DFT-r2SCAN predicts that Li5CoN4 in P4/m has a ρ of 3.22 g/cm3, a formation energy with respect to competing phases of 114 meV atom⁻¹, a cohesive energy of the solid of 3.46 eV per atom and a DOS at the Fermi level of 0.06 per eV per atom.

Experimentally, LiI (Fm-3m) has a static permittivity of 16.85. r²SCAN+D4 predicts that LiI in Fm-3m has an ε(0) of 17.0.

In experiments on MnAl (phase not stated), the formation enthalpy is -43.4 kJ/mol. DFT-r2SCAN predicts that τ-MnAl in P4/mmm has an E_f of -0.32 eV per atom.

DFT-PBEsol gives CaMg5Ta2O2N6 in Pc a ρ of 6.30 g/cm3 and a formation energy with respect to competing phases of 112 meV atom⁻¹.

optB86b-vdW predicts that Y₃C₂ in #164 has an average volume per atom of 20.5 Å³ per atom.

r²SCANh predicts that HgTi2O5 in P-1 has an average volume per atom of 12.9 Å³ per atom.

DFT-r2SCAN predicts that the (010) surface of Ca3LaHfTaO9 in P21/c has a surface energy of 1.26 J/m².

DFT-r2SCAN predicts that LiCuSi in P63/mmc has a B0 of 85 GPa.

r²SCAN+U predicts that Na₂MgMnF₆ in #146 (remark: without LO-TO splitting) has a highest Γ-point phonon frequency of 487 cm^-1.

DFT-r2SCAN gives Co2GaGe2 in P-3m1 a line resistivity at 8 nm linewidth and 300 K (square cross-section, r2SCAN with any spin-orbit coupling correction) of 24.7 micro-ohm cm, a Drude momentum relaxation time of electrons at 300 K in r2SCAN, with any spin-orbit coupling correction included of 24.7 fs, a phonon contribution to the resistivity at 77 K from Ziman's formula with the r2SCAN functional and any spin-orbit coupling (SOC) correction of 1.70 micro-ohm cm, a Drude plasma energy at the r2SCAN level, with any correction for the spin-orbit interaction of 3.99 eV, a phonon-limited TCR at 300 K (r2SCAN, including any SOC correction) of 0.370 % per K and a ratio of worst-direction to best-direction resistivity in r2SCAN, after any SOC correction of 1.94.

revTPSS gives KAgGeS₃ in #7 a magnetic moment per atom of 0.00 Bohr magnetons per atom.

AMSET without the carriers' screening of phonons (r²SCAN's bands fitted to HSE06's, with spin-orbit coupling) gives monoclinic GaTe in C2/m a μh (AMSET, 600 K) of 27 cm² V⁻¹ s⁻¹, a peak thermoelectric power factor (PF) for holes calculated with AMSET at 600 K of 12.2 μW/(cm K²), a thermoelectric power from AMSET for 10¹⁹ holes/cm³ at 600 K of 387 uV/K, a p-type zT_max at 600 K for an assumed κ_lat of 0.54, a hole mobility μh at 600 K along the second-highest-mobility axis (AMSET) of 24 cm² V⁻¹ s⁻¹ and a polar optical phonon scattering rate of holes in the pure crystal at 600 K of 88.6 per ps.

r²SCAN+rVV10 predicts that HgIn₄P₅ in #82 has an average volume per atom of 25.3 Å³ per atom.

r²SCAN+U gives SnV4O9 in P4/n an average volume per atom of 12.3 Å³ per atom.

DFT-r2SCAN gives MnNb₃S₆ in #182 a B0 of 75 GPa.

As measured, Ga (Cmcm) has a volume of 18.63 Å³/atom (220 K, diffraction). DFT-r2SCAN gives fcc elemental gallium (NM calculation) an average volume per atom of 17.9 Å³ per atom.